Calculated properties

- TiRh2 (space group Cmmm, No. 65), +1% biaxial strain parallel to (001), zero out-of-plane strain: HSE06 hybrid DFT density of states within about 0.2 eV of the Fermi level 0.462 states/eV per atom, energy relative to the unstrained cell 4.521 meV/atom, mean in-plane stress, positive in tension 5.089 GPa
- CsCuC2 (space group P4/mmm): AFQMC cohesive energy 4.669 eV/atom
- YRh2NiB (space group P4/mmm, No. 123), +2% strain applied along the [100] axis: LAK density of states within about 0.2 eV of the Fermi level 0.062 states/eV per atom
- MoCu (space group P63/mmc): r2SCAN meta-GGA density of states within about 0.2 eV of the Fermi level 1.140 states/eV per atom, mean Fermi velocity 2.695 10⁵ m/s, Drude plasma energy (mean over directions) 4.531 eV, Drude plasma energy (in the basal plane) 4.565 eV, Drude plasma energy (along c) 4.462 eV, resistivity times mean free path, ρλ (mean over directions) 7.986 10⁻¹⁶ Ω m²
- zinc-blende ZnO, +4.5% strain applied along the [001] axis: HSE06 hybrid DFT computed band gap 2.15 eV; vs experimental value: unstrained ZnO (zinc blende, F-43m): band gap = 3.27 eV
- ScS (space group P-6m2): DFT-LDA volume 16.9 Å³ per atom; vs experimental value: ScS (Fm-3m): volume = 17.23 Å³/atom (diffraction)
- Cd4BeTe5 (space group R3m): MACE-MPA-0+D3(BJ) (machine-learned potential) (remark: without LO-TO splitting) highest zone-center phonon 469 cm⁻¹
- SrPt3Ga2 (space group P6/mmm, No. 191): HISS volume 18.2 Å³ per atom
- RhZnCu4 (space group F-43m, No. 216), same cell size and shape as RhAuCu4: r2SCAN meta-GGA mean distance to the nearest neighbour 2.521 Å, mean distance from the Zn site to its 16 nearest neighbours 2.827 Å
- ZnSbSe2S (space group P-1, No. 2): r2SCAN+D4 formation energy -0.27 eV per atom
- TaAgAl (space group Imma, No. 74): r2SCAN meta-GGA density of states within about 0.2 eV of the Fermi level 0.472 states/eV per atom
- ordered Hf0.75Zr0.25C (space group Pmmm, No. 47): DFT (PBEsol) formation energy -1.01 eV per atom
- NbCo3Al2 (space group P4/mmm), at 20 GPa: SevenNet-0 (machine-learned potential) (remark: without LO-TO splitting) highest zone-center phonon 415 cm⁻¹
- LaSc3S4 (space group Pm-3m), -0.75% biaxial strain in the (001) plane: MACE-MPA-0 (machine-learned potential) lowest optical phonon at the zone centre (negative if imaginary) 64.37 cm⁻¹
- Mg2SnGeP4 (space group I-4): r2SCAN+rVV10 (remark: doubtful) electron effective mass 0.41 electron masses
- Sc2RuNi (space group P4/mmm, No. 123): HSEsol computed band gap 0.00 eV